[r²SCAN] Mg3Al2Si3O12 (space group Ia-3d): volume = 9.4 Å³/atom; vs lab value: volume = 9.40 Å³/atom (diffraction)
[optB88-vdW] hcp Ru (space group P63/mmc): volume = 13.8 Å³/atom; vs lab value: volume = 13.55 Å³/atom (diffraction)
[GGA-PBEsol] Th2S3 (space group Pnma): volume = 22.4 Å³/atom; vs lab value: volume = 23.61 Å³/atom (diffraction)
[revPBE+D3] Tl3CuNb2Se12 (space group P21/c, no. 14) (remark: D3 may have made this false): volume = 26.2 Å³/atom; vs lab value: volume = 26.09 Å³/atom (175 K, diffraction)